Crystal  Symmetry  Case  Method  Remark  Result  expt.
aluminium telluride  Cc, No. 9  -  r²SCAN  -  computed band gap 1.78 eV  Al2Te3 (hexagonal, P63mc): band gap = 2.3 eV
IrFe3Sc2  R-3m, No. 166  -  r²SCAN+DMFT at 600 K with a fixed double counting  -  magnetic ions' share of the states at the poorer edge of the gap by DMFT, taken as 0 if there is no gap or a wide band sets it 0.00 %  -
MAX-phase GaTi2N  -  (10-12) face  r²SCAN  -  work function 3.56 eV  -
AlScTe3  Ama2, No. 40  -  r²SCAN+rVV10  -  volume 33.4 Å³/atom  -
Heusler InCu2Sc  -  -  r²SCAN+rVV10  -  density 7.49 g/cm³; energy above competing phases 8 meV/atom; cohesive energy 4.14 eV/atom; states at Fermi level 0.35 per eV per atom  -
trimanganese tellurate  R-3, No. 148  -  PBEsol+DMFT at 600 K, paramagnetic  -  largest instantaneous local moment along one axis by DMFT 4.87 μB; paramagnet's largest lasting local moment along one axis by DMFT 4.85 μB; gap of the paramagnet by DMFT 2.74 eV  optical gap = 2.6 eV (from a plot for an indirect gap, at room temperature, by diffuse reflectance, on a powder)
OsMn3Ta4  Pmmm, No. 47  -  r²SCAN  -  volume 14.6 Å³/atom  -
Bi3PaBa2  Fddd, No. 70  -  r²SCAN  -  bulk modulus 38 GPa  -
MnP2O7  P63/m, No. 176  -  derived from the RPA on the spins' coupling (on r²SCAN+U's orbitals)  too small to rank the orders  lead of the best antiparallel order over parallel spins by the RPA -1.1 meV per magnetic atom  -
ScRbO2  R-3m, No. 166  -  r²SCAN  -  volume 14.7 Å³/atom  ScRbO2 (P63/mmc): volume = 14.63 Å³/atom (diffraction)
SnCuZr  Pnma, No. 62  (013) face  r²SCAN  -  work function 4.20 eV  -
Ba5B3O9I  C2221, No. 20  -  PBE0  -  computed least direct gap 6.26 eV; density 5.056 g/cm³; energy above competing phases 20 meV/atom  -
MoCr2Ba3O9  P63/mmc, No. 194  -  r²SCAN  -  volume 13.1 Å³/atom  -
cubic thallium sesquioxide  -  -  r²SCAN  -  computed band gap 0.00 eV  band gap = 1.6 eV (avicennite)
SmBiS3  Pnma  -  r²SCAN  -  energy of formation -1.41 eV/atom  -
Sr2SiS4  P21/m  -  an optimally tuned hybrid with spin-orbit coupling  -  computed band gap 4.86 eV  band gap = 4.35 eV (monoclinic P21/m, powder, diffuse reflectance)